Calculated properties

β-cadmium diphosphide by r²SCAN0 → a-axis lattice constant 5.300 angstrom, length of lattice vector c 19.778 angstrom; vs expt.: a = 5.29, c = 19.74 Å (tetragonal, ZnP2 type)
CoFe2O4 (Imma) by PBE0 → a-axis lattice constant 5.934 angstrom, b-axis length 5.891 angstrom, length of lattice vector c 8.400 angstrom
cubic Mo4GaS8 by r²SCAN+D4 → a-axis lattice constant 9.749 angstrom; vs expt.: a = 9.74 Å (diffraction)
Heusler GaHfPd2 by vdW-DF3-opt2 → a-axis lattice constant 6.379 angstrom
B1 scandium(III) nitride by optB88-vdW → a-axis lattice constant 4.500 angstrom; vs expt.: a = 4.5 Å (rock salt)
orthorhombic Zn2BaAs2 by B3LYP → a-axis lattice constant 10.335 angstrom, b-axis length 4.327 angstrom, length of lattice vector c 11.063 angstrom; vs expt.: a = 10.01, b = 4.246, c = 10.91 Å (diffraction, on the paper's own axes)
orthorhombic CaSi2B2O8 (Pnma) by DFT-r2SCAN → a-axis lattice constant 8.038 angstrom, b-axis length 7.734 angstrom, length of lattice vector c 8.773 angstrom; vs expt.: a = 8.047 Å (powder, 298 K, Guinier-Hagg XRD with Si standard, on the paper's own axes)
rock-salt lead monoselenide (Fm-3m) by revTPSS → a-axis lattice constant 6.154 angstrom; vs expt.: a = 6.124 Å (cubic, 299 K)
tetragonal InNd4SbS9 (P4_32_12) by DFT-PBE → a-axis lattice constant 10.244 angstrom, length of lattice vector c 28.108 angstrom; vs expt.: a = 10.072, c = 27.829 Å (293 K, diffraction)
YbP (Fm-3m) by rev-vdW-DF2 → a-axis lattice constant 5.578 angstrom; vs expt.: a = 5.551 Å (diffraction)
K2SO4 (Pnma) by DFT (LDA) → a-axis lattice constant 7.254 angstrom, b-axis length 5.588 angstrom, length of lattice vector c 9.778 angstrom; vs expt.: a = 7.422, b = 5.723, c = 9.998 Å (15 K, diffraction, on the paper's own axes)
CdSb-type zinc monoantimonide by vdW-DF3-opt2 → a-axis lattice constant 6.251 angstrom, b-axis length 7.743 angstrom, length of lattice vector c 8.127 angstrom; vs expt.: a = 6.218, b = 7.741, c = 8.115 Å (diffraction, on the paper's own axes)
Sb2O5 (C2/c) by B3LYP → a-axis lattice constant 12.824 angstrom, b-axis length 4.859 angstrom, length of lattice vector c 5.484 angstrom, beta 103.45 °; vs expt.: a = 12.65, b = 4.78, c = 5.42 Å (powder, X-ray diffraction, on the paper's own axes)
B2 TiNi (Pm-3m) by HSEsol → a-axis lattice constant 2.990 angstrom; vs expt.: a = 3.015 Å (B2, 298 K)
orthorhombic RbPSe6 (Pca2_1) by r²SCAN+rVV10 → a-axis lattice constant 11.792 angstrom, b-axis length 6.852 angstrom, length of lattice vector c 11.414 angstrom; vs expt.: a = 11.776, b = 6.858, c = 11.46 Å (293 K, diffraction, on the paper's own axes)
monoclinic GaBa2Se4 (P2_1/c) by vdW-DF3-opt2 → a-axis lattice constant 13.212 angstrom, b-axis length 6.429 angstrom, length of lattice vector c 20.523 angstrom, beta 104.50 °; vs expt.: a = 13.239, b = 6.431, c = 20.643 Å (single crystal, single-crystal X-ray diffraction, on the paper's own axes)
cubic potassium hexaboride (KB6) (Pm-3m) by DFT-HSE06 → a-axis lattice constant 4.207 angstrom; vs expt.: a = 4.233 Å (cubic)
C15 Rh2Gd by r²SCAN+rVV10 → a-axis lattice constant 7.492 angstrom; vs expt.: a = 7.47 Å (MgCu2 type, Rh-rich sample)
wurtzite AlN (P63mc) by DFT-r2SCAN → a-axis lattice constant 3.105 angstrom, length of lattice vector c 4.975 angstrom; vs expt.: a = 3.112, c = 4.98 Å
yellow-phase caesium tin iodide (Pnma) by r²SCAN+D4 → a-axis lattice constant 10.505 angstrom, b-axis length 4.745 angstrom, length of lattice vector c 17.835 angstrom; vs expt.: a = 10.35, b = 4.763, c = 17.684 Å (300 K, X-ray diffraction, on the paper's own axes)
orthorhombic ytterbium dichloride (YbCl2) (Pbca) by PBE0 → a-axis lattice constant 6.754 angstrom, b-axis length 13.295 angstrom, length of lattice vector c 6.970 angstrom; vs expt.: a = 6.7, b = 13.18, c = 6.96 Å (diffraction, on the paper's own axes)
orthorhombic cerium tritelluride (CeTe3) (Cmcm) by r²SCAN+D4 → a-axis lattice constant 4.398 angstrom, b-axis length 26.290 angstrom, length of lattice vector c 4.395 angstrom; vs expt.: b = 26.02 Å (single crystal, X-ray diffraction, on the paper's own axes)
FeB-type manganese monoboride by RPBE → a-axis lattice constant 5.495 angstrom, b-axis length 2.997 angstrom, length of lattice vector c 4.141 angstrom; vs expt.: a = 5.56, b = 2.977, c = 4.145 Å (diffraction, on the paper's own axes)
TlBiTe2 (R-3m) by BEEF-vdW → a-axis lattice constant 4.629 angstrom, length of lattice vector c 24.416 angstrom; vs expt.: a = 4.526, c = 23.116 Å (CsCl2I type)
Mn2Nb Laves phase by DFT-PBEsol → a-axis lattice constant 4.755 angstrom, length of lattice vector c 7.794 angstrom; vs expt.: a = 4.87, c = 7.96 Å (MgZn2 type (C14))
B3 aluminium arsenide by revPBE+D3 → a-axis lattice constant 5.635 angstrom; vs expt.: a = 5.66 Å (zincblende, 291 K)
half-Heusler SnPtHf by DFT-PBEsol → a-axis lattice constant 6.306 angstrom; vs expt.: a = 6.31 Å (diffraction)
orthorhombic silicon(IV) selenide (Ibam) by r²SCAN+D3 → a-axis lattice constant 5.944 angstrom, b-axis length 9.687 angstrom, length of lattice vector c 5.840 angstrom; vs expt.: a = 6.003 Å (quoted from Pearson's Handbook, on the paper's own axes)
α-CdSO4 (Pmn21) by AM05 → a-axis lattice constant 6.488 angstrom, b-axis length 4.816 angstrom, length of lattice vector c 4.842 angstrom; vs expt.: a = 6.558, b = 4.698, c = 4.719 Å (diffraction, on the paper's own axes)
tetragonal In3Ru (P4_2/mnm) by rVV10 → a-axis lattice constant 7.145 angstrom, length of lattice vector c 7.413 angstrom; vs expt.: a = 6.995, c = 7.236 Å (powder X-ray diffraction)
kamiokite (Mo3Fe2O8) by PBE0 → a-axis lattice constant 5.743 angstrom, length of lattice vector c 10.137 angstrom; vs expt.: a = 5.782, c = 10.053 Å (kamiokite)
Be3Mn4Si3O12S (P-43n) by HSE06+D3 (remark: D3 may have made this false) → a-axis lattice constant 8.218 angstrom; vs expt.: a = 8.25 Å (helvine)